InGaAl3As5 [Imm2]; DFT-PBEsol; effective mass of electrons: 0.07 m₀
tin lead oxide Sn₉Pb₃O₁₆ [C222]; DFT-PBEsol; bulk modulus K: 50 GPa
Ge1 O6 Si2 [C2], Ga-for-Ge substitution, 1 in 4; DFT-PBEsol; substitution energy E_sub: 2.12 eV
O7 Si2 Sn1 Zn1 [C2], Sb-for-Si substitution, 1 in 6; HSE06+D3(BJ); calculated widest gap in the density of states around EF: 2.801 eV; calculated occupied-unoccupied gap: 0.766 eV; largest atomic spin magnetic moment: 0.166 Bohr magnetons
BN (boron nitride), Si-for-B substitution in a sheet, under +1.6% of biaxial strain in its plane, 1 in 16; DFT (LDA); calculated widest gap in the density of states around EF: 1.737 eV; calculated occupied-unoccupied gap: 1.355 eV
anatase-type tin dioxide, (001) face, 5.2 Å film; DFT-HSE06 (remark: doubtful: the step to a band edge, which was taken from another method's bands, may not hold here); calculated energy gap: 0.82 eV [measured: bulk SnO2 (rutile, P42/mnm): band gap = 3.8 eV (powder, UV-vis-NIR diffuse reflectance)]
As1 In3 P2 [P3m1], Se-for-P substitution (site 2 of 2), 25% Se; PBE+D3(BJ); calculated occupied-unoccupied gap: 0.000 eV
In1 Sb3 Se3 Te3, neutral Te on the Se site (site 2 of 3) in a sheet, 20-atom cell; HSE06@PBE; E_vac − E_VBM: 5.27 eV